Calculated properties

Q: What does r2SCAN give for Ca2BiO2(AsO4) (space group Cmc2_1)?
A: The volume is 14.7 Å³/atom.
Measurements on it find a volume of 14.75 Å³/atom (diffraction).